DFT results

As measured, Na3PS4 (P-421c) has a band gap of 4.05 eV (powder, UV-vis diffuse reflectance). Within HSE, tetragonal Na3PS4 (P-421c) is found to have a calculated VBM–CBM gap of 3.4 eV.
Within HSE, BaMg2(SO4)3 (R-3c) is found to have a calculated VBM–CBM gap of 7.3 eV.
Experimentally, FeTe2 (Pnnm) has a band gap of 0.92 eV (marcasite, polycrystal, thermal gap, from data above 600 K). Within HSE, marcasite FeTe2 (Pnnm) is found to have a calculated VBM–CBM gap of 1.1 eV.
Within r2SCAN+rVV10, SrAl2Se4 (strontium aluminum selenide) (Cccm) is found to have a calculated VBM–CBM gap of 3.6 eV.
KBCl4 (P21) was studied in evGW0, where its calculated VBM–CBM gap equals 9.5 eV.
Within r2SCAN+rVV10, the Li-Rh-Bi compound LiRhBi (F-43m) is found to have a calculated VBM–CBM gap of 0.0 eV.
In the lab, BP (F-43m) shows a band gap of 2.0 eV (300 K). Within GW (G0W0@r2SCAN), zinc-blende BP is found to have a calculated VBM–CBM gap of 2.1 eV.
When PbI2 (P-3m1) is measured, the band gap is 2.3 eV. Within an optimally tuned hybrid with spin-orbit coupling, 6R-PbI2 is found to have a calculated VBM–CBM gap of 2.6 eV.